First-principles data

Calculations on bct Sn(101) in I4/mmm, #139 (11.0 Å film) with rSCAN (remark: doubtful) yield a density of states within about 0.2 eV of the Fermi level of 0.596 states/eV per atom.
Calculations on CoNaF4 in Cmmm, #65 with PET-OMat-S (machine-learned potential) yield a volume of 13.1 Å³ per atom.
With GGA-PBE, we obtain for ordered Mg0.25Cd0.25Zn0.5O(110) in Amm2, #38 (7.7 Å film) a mean distance to the nearest neighbour of 1.939 Å, a distance between the film's outermost nuclei of 7.307 Å and a shortest distance between two atoms of 1.845 Å.
With PBE+D3(BJ), we obtain for a neutral In vacancy in InGaSe2 in R3m (28-atom cell) (remark: doubtful: the moment doesn't fit the electron count, so bands are partly filled on this k-mesh) a theoretical widest gap near the Fermi level of 0.389 eV and a theoretical gap between filled and empty levels of 0.000 eV.
Experimentally, SiO2 (amorphous) has an ionisation energy of 9.4 eV. Calculations on a (110) slab of orthorhombic tridymite (SiO2) in C2221, #20 (13.1 Å film) with GGA-PBE yield an ionization energy of 6.46 eV.
Calculations on a cadmium dopant on a manganese site (CdMn) in crednerite (MnCuO2) (1 in 9) with r²SCAN (remark: not the ground state) yield a density of states within about 0.4 eV of the Fermi level of 0.176 states/eV per atom, a spin polarisation near the Fermi level of 99.36 %, a net spin moment of the cell of 31 μB and a largest spin moment on one atom of 3.365 μB.
With GGA-PBEsol, we obtain for CoFe4 in R-3m, #166 (remark: doubtful) a theoretical band gap of 0.00 eV.
With GGA-PBE, we obtain for ReBaO3 in R-3m, #166 (under +1.5% of biaxial strain in the (111) plane (on the ordered crystal's own axes)) a lattice constant a of 5.809 Å and a lattice constant c of 6.926 Å.
With GGA-PBE, we obtain for LiK2P in Cmcm, #63 a highest zone-centre vibration of the computed cell of 513.3 cm⁻¹, a shear modulus (Hill average) of 9.18 GPa and a Young's modulus (Hill average) of 23.53 GPa.
Calculations on a neutral Hf interstitial in BaHfO2S in P4mm (30-atom cell) with GGA-PBE (remark: doubtful) yield a net spin moment of the cell of 0.251 μB and a largest spin moment on one atom of 0.394 μB.
Measurements on TiBaO3 (P4mm) find a volume of 12.86 Å³/atom (diffraction). Calculations on tetragonal perovskite TiBaO3 with GGA-PBE yield a volume of 13.5 Å³ per atom.
With LDA, we obtain for Al2In3N2As3 in Cm, #8 a formation energy of -0.36 eV per atom.